| crystal | symmetry | method | result | measured |
|---|---|---|---|---|
| CaAcF₅ | I4₁md | DFT-r2SCAN | formation enthalpy -4.3 eV per atom | - |
| Rb2CuCl4 | Cmce | DFT-PBE | maximum local moment m_max 0.52 μ_B; saturation magnetic polarisation J_s 0.00 T; energy of the lowest non-ferromagnetic order relative to the ferromagnetic state 0.0 meV per magnetic atom | - |
| Pb₂Hg₄CdF₁₀ | P4/nmm | DFT-r2SCAN | average volume per atom 17 Å^3/atom | - |
| BiGaO₃ | Pc | HSE06+D3 | formation enthalpy -1.6 eV per atom | - |
| TlCu₂F₅ | C2/c | DFT-r2SCAN | maximum local moment m_max 0.74 μ_B; saturation magnetic polarisation J_s 0.00 T; energy of the lowest non-ferromagnetic order relative to the ferromagnetic state -46 meV per magnetic atom | - |
| ZnZrF₆ (zinc hexafluorozirconate) | R3̄ | r2SCAN+U | average volume per atom 15 Å^3/atom | - |
| Cu₂FeTiS₄ | P4̄2m | DFT-r2SCAN | formation enthalpy -0.8 eV per atom | - |
| Ce3Ni6Al14Ge6 | P-3m1 | DFT-r2SCAN | volumetric mass density 5.13 g/cm^3; E_compound − E_competing phases 107 meV per atom; cohesive energy 4.40 eV per atom; electronic density of states at the Fermi level N(E_F) 0.85 per eV per atom | - |
| LuAsS | P4/nmm | DFT-r2SCAN | formation enthalpy -1.7 eV per atom | - |
| ZrCl₂ (zirconium dichloride) | Pnma | r2SCAN+D3 | net spin moment 0.0 μB per atom | - |
| Th₂Ga | I4/mcm | DFT-r2SCAN | formation enthalpy -0.4 eV per atom | - |
| Na2W2O7 | I-4m2 | r2SCAN+U | average volume per atom 14 Å^3/atom | Na2W2O7 (Cmce): volume 14.36 Å³/atom (diffraction) |
| Ca₃Al₂Si₃O₁₂ | Ia3̄d | DFT-r2SCAN | average volume per atom 10 Å^3/atom | volume 10.39 Å³/atom (diffraction) |
| BaHg₂Sb₂ | P3̄m1 | DFT-r2SCAN | volumetric mass density 7.89 g/cm^3; E_compound − E_competing phases 33 meV per atom; cohesive energy 2.12 eV per atom; electronic density of states at the Fermi level N(E_F) 0.12 per eV per atom | - |
| Ba₂CrWO₆ | I4/mmm | r2SCAN+U | formation enthalpy -2.7 eV per atom | - |
| RbP₃O₈ | P3̄ | DFT-r2SCAN | net spin moment 0.0 μB per atom | - |